Benchmark for ThIr2Si2 (P4/nmm)

### Band gap
| source | value | notes |
|---|---|---|
| r2SCAN | 0.00 eV | calculated |
| rev-vdW-DF2 | 0.00 eV | calculated |
| LAK | 0.00 eV | calculated |
| PBEsol | 0.00 eV | calculated |
| lab | 0 eV | a metal, no gap |